Computed values

| Formula | Space group | System | Theory | Remark | V/N [Å³ per atom] | experiment |
|---|---|---|---|---|---|---|
| LaLuCu2O5 | Cm | under uniaxial strain of +1.2% in the [010] direction | DFT-PBEsol | - | 12.8 | - |
| MgZn2Cl6 | C2/m | -2.25% biaxial strain parallel to (001) | rVV10 | - | 21.5 | - |
| Ti3Pd4Si4 | Immm | - | r²SCAN+rVV10 | - | 14.9 | - |
| InGa3P2As2 | P3m1 | - | PET-OMAD-S (machine-learned potential) | - | 22.7 | - |
| Ge3Si3N8 | R3 | -0.75% biaxial strain in the (0001) plane | PET-MAD-S 1.6+D3(BJ) (machine-learned potential) | - | 10.2 | - |
| Nb5Cr4 | I4/mmm | - | DFT-r2SCAN | - | 15.0 | - |
| ZrTiTa12W2 | Fm-3 | +3% uniaxial strain along [110] | CHGNet 0.3.0 (machine-learned potential) | - | 18.6 | - |
| WC-type MoC | - | - | vdW-DF-cx | - | 10.3 | - |
| Ti3MoSi4 | Pm | - | SevenNet-l3i5 (machine-learned potential) | - | 14.7 | - |
| Cd2InSbO6 | R3 | under uniaxial strain of +1.5% in the [0001] direction | DFT-r2SCAN | - | 12.7 | - |
| MoPt3Si2 | P4/mmm | - | r²SCAN+rVV10 | - | 14.4 | - |
| NbS | P4/nmm | - | LAK | doubtful: it relaxed to a cell whose proportions differ from the given one's by over 8% | 17.9 | NbS (P-6m2): volume = 15.55 Å³/atom (diffraction) |